Computed values

| crystal | space group | case | functional | remark | result | lab value |
|---|---|---|---|---|---|---|
| WMoO4 | P-6m2 | - | r²SCAN+rVV10 | - | mean atomic volume 11.3 Å³ per atom | - |
| KBiHf2O6 | P4/mmm | - | GGA-PBE | doubtful | orientationally averaged effective hole mass (harmonic average) 1.744 m_0 | - |
| Ge2SbBiTe5 | P3m1 | - | rev-vdW-DF2 | - | heat of formation -0.14 eV/atom | - |
| TlGaSeTe | Fmmm | -0.8% uniaxial strain along [100] | GGA-PBEsol | - | cell length a 6.545 Å; b 11.41 Å; unit cell dimension c 11.75 Å; crystallographic density Dx 7.279 g/cm^3; average distance from each atom to its closest neighbor 2.707 Å; minimum first-shell distance around Se 2.455 Å | - |
| GeSi7 | R3m | -1% biaxial strain in the (0001) plane | CHGNet 0.3.0 (machine-learned potential) | - | strain energy 1.524 meV atom⁻¹; average in-plane stress (σxx + σyy)/2 (tensile > 0) -1.368 GPa | - |
| InGaAl2O6 | R3 | -1.2% biaxial strain in the (0001) plane | PBE+D3(BJ) | - | average electron effective mass 0.31 m_0 | - |
| AuCuPb4Sn4 | C2 | - | rSCAN | doubtful: it includes the strain energy of another functional's geometry | heat of formation 0.05 eV/atom | - |
| Ga5AlN6 | Cm | +1.2% biaxial strain in the (001) plane | GGA-PBE | - | theoretical E_gap 1.92 eV | - |
| WSe3 | Pm-3m | - | revTPSS | doubtful: it includes the strain energy of another functional's geometry | heat of formation 0.29 eV/atom | - |
| 6H-SiC | P63mc | +1% biaxial strain in the (10-10) plane | PET-OMat-S (machine-learned potential) | - | mean atomic volume 10.7 Å³ per atom | unstrained SiC (6-layer polytype, P63mc): volume 10.36 Å³/atom (diffraction) |
| Hg2O | Pn-3m | at 0.5 GPa | LDA | doubtful | D(E) averaged from about 0.2 eV below to about 0.2 eV above EF 0.227 states/eV per atom | - |
| Pb2HfTiO6 | Pmm2 | +1.5% uniaxial strain along [010] | GGA-PBE | - | theoretical Eg^dir 2.386 eV | - |
| Rb2InVF6 | P-1 | - | PBE+U | - | cell length a 6.385 Å; b 6.391 Å; unit cell dimension c 6.548 Å | - |
| HfZrC2 | P4/mmm | - | GGA-PBEsol | - | wavenumber of the lowest-lying optical phonon at the Brillouin zone centre (negative if imaginary) 185.6 cm⁻¹ | - |
| Ag3Sb | P-6m2 | - | GGA-PBE | doubtful | mean Fermi speed 9.846 10⁵ m/s | - |
| rhombohedral AgBiSe2 | - | +2.4% uniaxial strain along [11-20] | MACE-MPA-0 (machine-learned potential) | - | strain energy 2.214 meV atom⁻¹; σ (uniaxial, tension positive) 1.178 GPa | - |
| Al2GaN2As | P3m1 | - | HSE06 | - | theoretical E_gap 0.00 eV | - |
| TaRuCoIn | P4mm | - | PET-OMat-S (machine-learned potential) | - | wavenumber of the lowest-lying optical phonon at the Brillouin zone centre (negative if imaginary) 104.8 cm⁻¹ | - |
| Ga7Te10 | R32 | +1.2% uniaxial strain along [1-100] | r²SCAN | - | unit cell dimension c 18.00 Å; crystallographic density Dx 5.254 g/cm^3; average distance from each atom to its closest neighbor 2.607 Å; minimum first-shell distance around Te 2.561 Å; longest Te bond length in the first coordination shell 2.694 Å; mean lateral strain ε_lat -0.220 % | unstrained Ga7Te10 (R32): a = 14.323, c = 17.855 Å (diffraction) |
| Ga3AlN4 | P-43m | -1% biaxial strain in the (001) plane | GGA-PBEsol | - | static relative permittivity 9.7 | - |
| TiGe2O6 | C2 | on the lattice of TiSi2O6 | GGA-PBEsol | - | wavenumber of the lowest-lying optical phonon at the Brillouin zone centre (negative if imaginary) 94.89 cm⁻¹; ⟨ε∞⟩ 3.324; zero-frequency electronic refractive index (directional average) 1.823 | - |
| In2GaN2As | Imm2 | - | r²SCAN | - | heat of formation -0.18 eV/atom | - |
| MoCrC2 | P63/mmc | -3% biaxial strain in the (0001) plane | PET-OMat-S (machine-learned potential) | - | mean atomic volume 9.0 Å³ per atom | - |
| La2ZnTiO6 | Fm-3m | - | GGA-PBEsol | - | theoretical Eg^dir 2.608 eV | La2ZnTiO6 (P21/c): band gap 3.9 eV (powder, diffuse reflectance) |